Calculated properties

We ran PBE on RbNaO in No. 129 and found that its volume per atom is 18.8 Å3/atom. Experiment gives TiB2 (P6/mmm) a volume of 8.55 Å³/atom (diffraction). We ran r²SCAN on AlB2-type titanium diboride in No. 191 (non-spin-polarized) and found that its volume per atom is 8.5 Å3/atom.